1. orthorhombic Cr1 Hf2 N3 in Immm, -0.75% biaxial strain in the (001) plane: r2SCAN meta-GGA (remark: without LO-TO splitting) ω_max(Γ) 658 cm⁻¹
2. 2H delafossite silver aluminium oxide: CHGNet 0.3.0 (machine-learned potential) relative energy vs. the R-3m polymorph 0.00 meV atom⁻¹
3. tetragonal As2 Co2 Zr1 in I4/mmm, on the lattice of ZrCo2P2: DFT (PBEsol) (remark: without LO-TO splitting) ω_max(Γ) 411 cm⁻¹
4. orthorhombic AgCNS in Pnnm, -3% biaxial strain in the (001) plane, other dimensions held: DFT (PBEsol) (remark: without LO-TO splitting) ω_max(Γ) 2141 cm⁻¹ [experiment: unstrained AgCNS (C2/c): highest zone-centre phonon 2150 cm⁻¹ (powder, Raman)]
5. Rb2ZrCl6 in P-3m1: r2SCAN meta-GGA mass density 3.015 g/cm3, average distance from each atom to its closest neighbor 2.720 Å, lattice parameter a 7.151 Å, unit-cell parameter c 5.905 Å, Zr-site bond length averaged over the 6 nearest neighbours 2.474 Å [experiment: Rb2ZrCl6 (Fm-3m): density 2.94 g/cm³ (298 K)]
6. tetragonal Rh1 Ru1 in P4/mmm: DFT-LDA theoretical energy band gap 0.00 eV
7. rhombohedral ordered Sr0.5Ca0.5S in R-3m: HSE06 hybrid DFT theoretical energy band gap 3.42 eV
8. orthorhombic Al3 Ti2 W1 in Cmmm: DFT (PBEsol) (remark: doubtful: the average over energy may be far from the value at the Fermi level itself, and can even change the other way) DOS within ~0.2 eV of E_F 0.648 states/eV per atom
9. cubic Ba2 Na1 Sr1 in F-43m, on the lattice of Ba2SrCa: DFT (PBEsol) electrical resistivity at 300 K 110.2 μΩ-cm
10. tetragonal Cr1 Mo1 Ru1 Zr1 in P4mm: DFT (PBEsol) (remark: without LO-TO splitting) ω_max(Γ) 297 cm⁻¹
11. cubic N1 Pt1 Ti3 in Pm-3m, on the lattice of Cr3PtN: DFT (PBEsol) DOS within ~0.2 eV of E_F 0.707 states/eV per atom
12. trigonal As2 Bi1 Y3 in P-3m1, +1.6% biaxial strain in the (0001) plane: OFR2 DOS within ~0.2 eV of E_F 0.164 states/eV per atom, E_strain 4.617 meV atom⁻¹, half-trace of the in-plane stress tensor (compression negative) 1.947 GPa
13. orthorhombic Sb2 Te5 in Fdd2: r2SCAN meta-GGA formation enthalpy 0.00 eV/atom
14. monoclinic Al1 Lu2 O6 Sc1 in C2/m: r2SCAN meta-GGA formation enthalpy -3.68 eV/atom
15. HfTiMnPt in P4mm: r2SCAN+rVV10 mean atomic volume 15.4 Å3/atom
16. rhombohedral Ga1 In3 S2 Se2 in R3m: HSE06+D3(BJ) mean atomic volume 25.5 Å3/atom
17. InGaB2N3Sb in Cm: HSEsol mean atomic volume 16.0 Å3/atom
18. Be5STe4 in R3m, +2% biaxial strain in the (10-10) plane: DFT (PBEsol) minimum optical phonon frequency ω_min at the Γ point (imaginary modes negative) 47.25 cm⁻¹
19. orthorhombic N1 V2 Zr1 in Cmmm: rMS-RPBEl DOS within ~0.2 eV of E_F 0.968 states/eV per atom, average electron speed at the Fermi level 2.080 10⁵ m/s
20. cubic Nb1 Ni4 Pt1 in F-43m: DFT (PBEsol) mean atomic volume 12.0 Å3/atom
21. Rh5Sn in Cmmm: SCAN+rVV10 DOS within ~0.2 eV of E_F 1.139 states/eV per atom
22. cubic Bi1 Cl6 Cs2 Li1 in Fm-3m: SevenNet-0+D3(BJ) (machine-learned potential) (remark: without LO-TO splitting) ω_max(Γ) 267 cm⁻¹
23. hexagonal Ba1 Pd1 Sn1 in P6_3/mmc, on the lattice of BaCuSn: LDA (VWN) DOS within ~0.2 eV of E_F 0.950 states/eV per atom
24. trigonal Ag1 Au1 Cl6 in P312: DFT-LDA mean atomic volume 21.5 Å3/atom
25. tetragonal ordered Au2Te0.5Se2.5 in I4/m: DFT (PBEsol) theoretical energy band gap 0.00 eV
26. PoAlGaSe4 in I-4: r2SCAN+D4 (remark: without LO-TO splitting) ω_max(Γ) 387 cm⁻¹
27. tetragonal Be1 Mn1 O4 Zn2 in I-42m: WC theoretical energy band gap 0.00 eV
28. trigonal Al3 Ga1 In2 Sb6 in P3m1: DFT (PBEsol) elastic stiffness constant C44 20.45 GPa, ν_H 0.281, theoretical Vickers hardness (H_v, empirical model) 3.763 GPa, isotropic aggregate V_P 4.051 km/s, speed of sound (shear waves, polycrystal) 2.235 km/s, elastic Debye temperature θ_D 236.5 K
29. MgCdSe2 in P-4m2: r2SCAN meta-GGA mass density 4.449 g/cm3, average distance from each atom to its closest neighbor 2.594 Å, average bond length from Mg to its 4 closest atoms 2.573 Å, average bond length from Cd to its 4 closest atoms 2.656 Å
30. orthorhombic Co1 Fe1 Ge4 in Cmmm: SevenNet-l3i5 (machine-learned potential) mean atomic volume 16.9 Å3/atom
31. Ge2Bi2O5 in P-3m1: DFT-LDA minimum optical phonon frequency ω_min at the Γ point (imaginary modes negative) -240.2 cm⁻¹
32. rhombohedral F3 O3 Rb3 W1 in R3: CHGNet 0.3.0+D3(BJ) (machine-learned potential) minimum optical phonon frequency ω_min at the Γ point (imaginary modes negative) 50.47 cm⁻¹